{"formula": "RuSeTe", "sg": "Pmn21", "case": "(100) surface, 7.9 Å film", "xc": "DFT-LDA", "remark": "doubtful: it includes the strain energy of another functional's geometry", "γ_surf [J m-2]": 1.4}
{"formula": "In5GaAs6", "sg": "P-4m2", "case": "Zn substituting for Ga, 1 in 4", "xc": "GGA-PBEsol", "calculated HOMO-LUMO gap [eV]": 0.000}
{"formula": "hexagonal Ge₃C", "sg": "P6̄m2, no. 187", "xc": "r2SCAN meta-GGA", "a-axis length [Å]": 3.618, "lattice parameter c [Å]": 12.31}
{"formula": "rhombohedral BiSbSTe₂", "sg": "R3m, no. 160", "xc": "PET-OMat-S+D3(BJ) (machine-learned potential)", "ΔHf [eV atom⁻¹]": -0.2}
{"formula": "tetragonal Pd₃Cu", "sg": "I4/mmm, no. 139", "case": "neutral missing Pd atom (site 2 of 2), 32-atom cell, Cu-rich growth conditions", "xc": "AM05", "remark": "doubtful: it includes the strain energy of another functional's geometry", "formation energy [eV]": 1.6}
{"formula": "cubic Ce₃HfO₈", "sg": "Pm3̄m, no. 221", "xc": "r2SCAN meta-GGA", "cell volume per atom [Å3/atom]": 13}
{"formula": "IrCuAl2", "sg": "P63mc", "case": "(10-10) surface, 10.8 Å film", "xc": "revPBE", "work function [eV]": 3.7}
{"formula": "trigonal Si₂CGe (112̄0) surface", "sg": "P3m1, no. 156", "case": "5.1 Å thin film", "xc": "GGA-PBEsol", "mean nearest-neighbor separation [Å]": 1.989, "distance between the top and bottom atomic planes of the slab [Å]": 4.587, "min. internuclear distance [Å]": 1.793}
{"formula": "γ-InSe", "case": "2D slab, 2 monolayers", "observed": "InSe (layered, R3m): electron affinity 4.45 eV (few layers)", "xc": "HSE06@PBE", "electron affinity [eV]": 4.4}
{"formula": "TiSiN2O", "sg": "Cc", "case": "neutral Si vacancy, 30-atom cell, from the pure elements", "xc": "SevenNet-l3i5 (machine-learned potential)", "formation energy [eV]": 9.2}
{"formula": "tetragonal Cd₄S₂TeSe", "sg": "I4̄2m, no. 121", "case": "I substituting for Te, 1 out of 4", "xc": "GGA-PBEsol", "a-axis length [Å]": 6.090, "lattice parameter c [Å]": 12.17, "avg. dopant–NN distance (4 neighbors) [Å]": 2.982, "relative change in mean atomic volume [%]": 1.445}
{"formula": "orthorhombic Pb₂SSe (100) surface", "sg": "Pmn2₁, no. 31", "case": "8.6 Å thin film", "xc": "GGA-PBE", "VBM depth below vacuum [eV]": 4.5}
{"formula": "rock-salt CrN", "sg": "Fm-3m", "observed": "ordered moment 2.4 μB (for Cr, in the orthorhombic phase below the Néel point, by neutron diffraction)", "xc": "WC", "remark": "not the ground state", "density of electronic states g(E) within roughly 0.2 eV on either side of the Fermi level [states/eV per atom]": 1.199, "mean Fermi velocity ⟨vF⟩ [10⁵ m/s]": 2.347, "spin polarization near EF [%]": 66.34, "maximum atom-resolved spin moment [μ_B]": 2.134}
{"formula": "monoclinic Nb₂W₂Mo (100) surface", "sg": "C2/m, no. 12", "case": "12.9 Å thin film", "xc": "DFT-LDA", "work function [eV]": 3.9}
{"formula": "monoclinic Be₃Cu (001) surface", "sg": "C2/m, no. 12", "case": "12.8 Å thin film", "xc": "DFT-LDA", "γ_surf [J m-2]": 2.4}
{"formula": "cubic CsRbLiInCl₆", "sg": "F4̄3m, no. 216", "xc": "MACE-MPA-0 (machine-learned potential)", "ΔHf [eV atom⁻¹]": -1.8}
{"formula": "hexagonal YGa₂", "sg": "P6/mmm, no. 191", "case": "Sn substituting for Ga, 25% Sn doping", "xc": "MS2", "density of electronic states g(E) within roughly 0.4 eV on either side of the Fermi level [states/eV per atom]": 0.344}
{"formula": "orthorhombic PdNiGe₂", "sg": "Pmn2₁, no. 31", "xc": "GGA-PBEsol", "density of electronic states g(E) within roughly 0.2 eV on either side of the Fermi level [states/eV per atom]": 0.307}
{"formula": "orthorhombic GdCo₄Ni", "sg": "Cmmm, no. 65", "xc": "MACE-MPA-0 (machine-learned potential)", "arithmetic mean of the Voigt and Reuss shear moduli [GPa]": 61.04, "E_Hill [GPa]": 161.8, "maximum zone-centre vibrational frequency of the computational cell [cm⁻¹]": 276.6, "mixing energy relative to GdNi₅ and GdCo₅ in the P6/mmm structure [meV atom⁻¹]": 13.92, "ν (Hill average)": 0.326, "speed of sound (longitudinal, polycrystalline) [km s⁻¹]": 5.128}
{"formula": "SnSi5C6", "sg": "Cm", "case": "Al substituting for Si (site 3 of 5), 1 in 10", "xc": "GGA-PBEsol", "a-axis length [Å]": 16.62, "unit-cell parameter b [Å]": 3.148, "lattice parameter c [Å]": 5.205, "avg. dopant–NN distance (4 neighbors) [Å]": 1.996, "relative change in mean atomic volume [%]": 1.160}
{"formula": "monoclinic Ge₉Si", "sg": "Cm, no. 8", "case": "neutral missing Ge atom (site 5 of 9), 30-atom cell, Si-rich growth conditions", "xc": "r2SCAN meta-GGA", "remark": "doubtful", "formation energy [eV]": 2.6}
{"formula": "rhombohedral GeGaSbTe₄", "sg": "R3m, no. 160", "case": "2D slab, 1 layer thick", "xc": "rev-vdW-DF2", "work function [eV]": 5.2}
{"formula": "monoclinic GeSi₂N₄", "sg": "Pm, no. 6", "case": "C substituting for N (site 2 of 8), 1 out of 16", "xc": "HSE06@PBE", "calculated maximum gap around the Fermi energy [eV]": 1.814, "calculated HOMO-LUMO gap [eV]": 1.727, "net magnetic moment of the simulation cell (spin only) [μ_B]": 1, "maximum atom-resolved spin moment [μ_B]": 0.231}
{"formula": "monoclinic Ba₂LaNbO₆", "sg": "C2/m, no. 12", "xc": "WC", "calculated minimum direct energy gap [eV]": 3.177}